DFT results

With r2SCAN meta-GGA, we obtain for Ga at the Cd position in Cd3MgTe4 in P-43m, #215 (1 out of 12) a unit-cell edge length a of 6.535 angstrom and a volume change per atom of 0.054 %.

Calculations on Si in P222_1, #17 with HSE06 hybrid DFT yield a unit-cell edge length a of 5.415 angstrom, a b-axis lattice constant of 12.94 angstrom and a lattice parameter c of 5.310 angstrom.

Calculations on the neutral Mn vacancy in Mn2Ni5Pt in Pbam, #55 (32-atom supercell, referenced to the pure elements) with optPBE-vdW (remark: doubtful: it includes the strain energy of another functional's geometry) yield a formation energy of 1.61 eV.

With r2SCAN meta-GGA, we obtain for a neutral In antisite on the Zr site in Al2InZr in I-4m2, #119 (36-atom supercell, referenced to the pure elements) a formation energy of 3.38 eV.

With r2SCAN meta-GGA, we obtain for Cd2CsNaSb2 in P-3m1, #164 an E_f of -0.48 eV/atom.

Calculations on a (10-10) film of Hf2Ni4ZnIn (about 7 Å thick, with Pd for the outermost Ni) with HSE06 hybrid DFT yield a N(E) within ~0.2 eV of E_F of 0.380 states/eV per atom.

With DD-r2SCANH, we obtain for Hf at the Sr position (9-fold site) in n = 2 Ruddlesden–Popper O7Sr3Ti2 (8.33% Hf-doped) (remark: doubtful: the moment doesn't fit the electron count, so bands are partly filled on this k-mesh) a theoretical width of the largest electronic gap close to E_F of 3.890 eV, a theoretical energy gap between occupied and unoccupied states of 0.000 eV, a total spin moment per cell of 1 μB and a highest spin magnetic moment among all atomic sites of 0.197 μB. In experiments on undoped O7Sr3Ti2 (I4/mmm), the band gap is 3.44 eV (powder, 295 K, diffuse reflectance).

With vdW-DF-C09, we obtain for a (001) film of Fe2Ir5Ni2 (about 11 Å thick (on the ordered crystal's own axes), with Ru for the outermost Fe) a work function of 5.16 eV.

With HSE06 hybrid DFT, we obtain for Al at the Co position in Co2Fe6Ni3Pd in P2/m, #10 (1 out of 4) a N(E) within ~0.4 eV of E_F of 0.355 states/eV per atom, an electron spin polarization in an energy window around E_F of -48.22 %, a total spin moment per cell of 45.59 μB and a highest spin magnetic moment among all atomic sites of 3.269 μB.

Calculations on Fe3Co2Ga in C2/m with r2SCAN meta-GGA yield a crystallographic density D_x of 8.324 g cm⁻³, a nearest-neighbor distance averaged over all atoms of 2.437 angstrom, a unit-cell edge length a of 8.605 angstrom, a b-axis lattice constant of 4.022 angstrom, a lattice parameter c of 4.992 angstrom and a ∠(a, c) of the conventional cell of 124.9 degrees.

With SOGGA11, we obtain for AuSe3SrY in P2_1/m, #11 a V/N of 26.9 Å3/atom.

With HSE06 hybrid DFT, we obtain for PdTa5 in P4/mmm, #123 a theoretical band-gap energy of 0.00 eV.